DFT results

Experimentally, the (110) surface of AlSb (F-43m) has an ionisation energy of 5.22 eV ((110) face). r²SCAN+rVV10 predicts that the (110) surface of AlSb (space group F-43m) has an E$_{vac}$ − E$_{VBM}$ of 5.09 eV. r²SCAN+U+rVV10 predicts that monoclinic BiPdO$_3$ (bismuth palladium oxide) (space group C2/c) has a D$_{calc}$ of 9.42 g/cm^3.